According to SevenNet-0 (machine-learned potential), SnCd2Se2Te (space group P3m1) has a volume of 26.5 Å³/atom.
According to EAM (force field), Co2Ni2Cu (space group R3m) (+1.5% biaxial strain in the (0001) plane) has a volume of 11.4 Å³/atom.
According to LAK, ReO3-type MoO3 (space group Pm-3m) has a volume of 13.8 Å³/atom. When MoO3 (Pnma) is measured, the volume is 12.69 Å³/atom (diffraction).
According to r2SCAN+rVV10, SrPbTi2O6 (space group P4/mmm) (-1% biaxial strain in the (001) plane) has a volume of 11.8 Å³/atom.
At the PBE+D3(BJ) level, WMo3S8 (space group Imm2) shows a volume of 17.3 Å³/atom.
According to r2SCAN, SnGe2SiO8 (space group Imm2) (at 4 GPa) has a volume of 9.5 Å³/atom.
According to optB88-vdW, TiSnSe4 (space group P2/m) has a volume of 25.3 Å³/atom.
At the bond-order (force field) level, ZnTe (+2% biaxial strain in the (001) plane) shows a volume of 27.8 Å³/atom. Measurements on unstrained ZnTe (F-43m) find a volume of 28.22 Å³/atom (diffraction).